Task: estimate the PET-OMat-S (machine-learned potential) result for a neutral Te monovacancy (V_{Te}) in cubic CdTe (32-atom cell, Cd-rich).
Answer: formation enthalpy 1.49 eV

Task: estimate the MACE-MPA-0 (machine-learned potential) result for the (001) surface plane of hübnerite (WMnO4) (10.0 Å film).
Answer: γ_surf 1.01 J/m^2

Q: What does r2SCAN+D3(BJ) give for a sheet of BiSb3S3Te3 in Cm (2 layers) (remark: doubtful)?
A: The E_vac − E_CBM is 4.81 eV.

Task: estimate the PBE result for a NbYO4(001) slab in P2/c, No. 13 (8.0 Å film).
Answer: computed bandgap energy 3.51 eV
In the lab, bulk NbYO4 (monoclinic fergusonite, C2/c) shows a band gap of 4.55 eV (powder, UV-vis diffuse reflectance).

Q: What does MACE-MPA-0 (machine-learned potential) give for a neutral In interstitial in chalcopyrite CuInSe2 in I-42d (32-atom cell, from the pure elements)?
A: The formation enthalpy is 2.21 eV.

Q: What does LDA give for Zn4S3Se in Amm2?
A: The E_form is -0.87 eV per atom.

Task: estimate the PBEsol result for a neutral N monovacancy (V_{N}) (next to 4 Ga) in ordered Ga1.5Al0.5NP in P3m1, No. 156 (32-atom cell, from the pure elements).
Answer: formation enthalpy 1.95 eV

Task: estimate the PBE result for an ordered GaAs0.6Sb0.4(100) slab in C2, No. 5 (4.7 Å film).
Answer: nearest-neighbor distance averaged over all atoms 2.586 Å, geometric slab thickness excluding atomic radii 4.149 Å and min. internuclear distance 2.501 Å